First-principles data

monoclinic K2Co2F7 (No. 5) by PBE+U → lattice parameter a 13.36 angstrom, unit-cell parameter b 7.631 angstrom, length of lattice vector c 7.985 angstrom, angle between the a and c axes of the conventional cell 126.5 °
WC-type niobium nitride by PBE → lattice parameter a 2.954 angstrom, length of lattice vector c 2.875 angstrom, mass per unit volume 8.169 g/cc, average distance from each atom to its closest neighbor 2.231 angstrom [experimental value: a = 2.95, c = 2.772 Å (WC type, N-deficient, NbN0.80-NbN0.90); NbN (phase not stated): density = 8470 kg/m³]
CdZn2S3 (P3m1) by r2SCAN → lattice parameter a 3.907 angstrom, length of lattice vector c 19.42 angstrom, mass per unit volume 4.389 g/cc, average distance from each atom to its closest neighbor 2.361 angstrom, minimum first-shell distance around S 2.320 angstrom, distance from sulfur to the furthest atom in its first coordination sphere 2.532 angstrom
2H-AlCuO2 (No. 194), 3 GPa by PBE → lattice parameter a 2.861 angstrom, length of lattice vector c 11.38 angstrom, mass per unit volume 5.047 g/cc, average distance from each atom to its closest neighbor 1.885 angstrom, average distance from the Al site to its 6 nearest neighbors 1.915 angstrom [experimental value: AlCuO2 (P63/mmc) at ambient pressure: a = 2.863, c = 11.314 Å; AlCuO2 (rhombohedral, R-3m) at ambient pressure: density = 5.104 g/cm³ (X-ray)]
cubic titanium disulfide (No. 227) by PBE+D3(BJ) → lattice parameter a 9.600 angstrom, mass per unit volume 3.362 g/cc, average distance from each atom to its closest neighbor 2.410 angstrom, minimum nearest-neighbour distance for Ti 2.410 angstrom [experimental value: TiS2 (C6, P-3m1): density = 3.27 g/cm³]
orthorhombic Co3Ag (No. 47), (001)-plane biaxial strain: -3% by PBEsol → lattice parameter a 2.520 angstrom, unit-cell parameter b 3.358 angstrom, length of lattice vector c 5.606 angstrom, mass per unit volume 9.966 g/cc, average distance from each atom to its closest neighbor 2.402 angstrom, minimum first-shell distance around Ag 2.520 angstrom
rhombohedral HfSiC2 (No. 160), ε_[1-100] = +0.5%, uniaxial by PBE → lattice parameter a 3.321 angstrom, length of lattice vector c 16.77 angstrom, mass per unit volume 7.191 g/cc, average distance from each atom to its closest neighbor 1.976 angstrom, minimum first-shell distance around Hf 2.109 angstrom, distance from hafnium to the furthest atom in its first coordination sphere 2.224 angstrom
tetragonal PdZnAl4 (No. 97) by PBE → lattice parameter a 6.237 angstrom, length of lattice vector c 5.021 angstrom, mass per unit volume 4.756 g/cc, average distance from each atom to its closest neighbor 2.622 angstrom, minimum first-shell distance around Pd 2.510 angstrom, distance from palladium to the furthest atom in its first coordination sphere 2.678 angstrom
tetragonal AlInMnNi (No. 123) by PBE → lattice parameter a 2.925 angstrom, length of lattice vector c 13.65 angstrom, mass per unit volume 7.261 g/cc, average distance from each atom to its closest neighbor 2.624 angstrom, minimum first-shell distance around Mn 2.627 angstrom, distance from manganese to the furthest atom in its first coordination sphere 3.056 angstrom
Hf3TaS6Se2, 2D sheet by PBEsol → lattice parameter a 3.544 angstrom, unit-cell parameter b 12.29 angstrom, average distance from each atom to its closest neighbor 2.518 angstrom, vertical distance between the top and bottom atoms 3.280 angstrom, minimum first-shell distance around S 2.457 angstrom, distance from sulfur to the furthest atom in its first coordination sphere 2.542 angstrom
cubic perovskite strontium hafnate, 4 GPa by PBE → lattice parameter a 4.107 angstrom, mass per unit volume 7.532 g/cc, average distance from each atom to its closest neighbor 2.223 angstrom, minimum first-shell distance around Hf 2.053 angstrom, distance from hafnium to the furthest atom in its first coordination sphere 2.053 angstrom, volumetric change -2.304 % [experimental value: SrHfO3 (E2_1 (perovskite type), Pm-3m) at ambient pressure: a = 4.08 Å (listed as cubic, diffraction); SrHfO3 (perovskite) at ambient pressure: density = 7.74 g/cm³ (from unit-cell volume)]
monoclinic ordered Hf0.5Zr0.5Br2Cl2 (No. 3) by PBE+D3(BJ) → lattice parameter a 6.338 angstrom, unit-cell parameter b 7.652 angstrom, length of lattice vector c 6.444 angstrom, mass per unit volume 4.040 g/cc, average distance from each atom to its closest neighbor 2.465 angstrom, angle between the a and c axes of the conventional cell 105.9 °